DFT results

Compound, Symmetry, Case, measured, Theory, Remark, Result
Nb1 Ni1 Te1, "P3m1, trigonal", -, -, rVV10, without LO-TO splitting, top optical phonon 219 cm-1
ilmenite-type magnesium metagermanate, "R-3, rhombohedral", "-3% uniaxial strain along [0001], other dimensions held", "unstrained MgGeO3 (Pbca): static permittivity = 6.8 (polycrystal, microwave dielectric measurement)", r²SCAN+D3(BJ), -, static permittivity 10